DFT results

At the HSEsol+SOC level, CdZn3Te4 (Pm) (on the lattice of MgZn3Te4) shows a calculated Eg^dir of 1.581 eV.
According to DD-r²SCANH, ordered Cd0.25Zn0.75S0.5Se0.5 (R3m, no. 160) has a calculated Eg^dir of 2.269 eV.
At the HSE level, SiGe (P-6m2) shows a calculated Eg^dir of 1.288 eV.
According to DD-r²SCANH, Br2ClHRb4 (P2/m, no. 10) (uniaxial strain ε = -3% along [001]) has a calculated Eg^dir of 6.673 eV.
According to evGW0@r²SCAN, BCu2Se4Tl (I-4, no. 82) has a calculated Eg^dir of 0.488 eV.
At the DD-PBE0 level, orthorhombic silicon(IV) sulfide shows a calculated Eg^dir of 5.459 eV.
According to HSE06+D3(BJ), In5GaSe3S3 (P3m1) (+2.25% biaxial strain in the (0001) plane) has a calculated Eg^dir of 0.920 eV, a total energy per atom referenced to zero strain of 7.988 meV/atom and a half-trace of the in-plane stress tensor (compression negative) of 2.124 GPa.
According to PBEsol+D3(BJ), B2MgO6Sr2 (C2/m, no. 12) has a calculated Eg^dir of 4.657 eV. Experiment gives it an optical gap of 7.21 eV (single crystal, UV cut-off edge in transmission).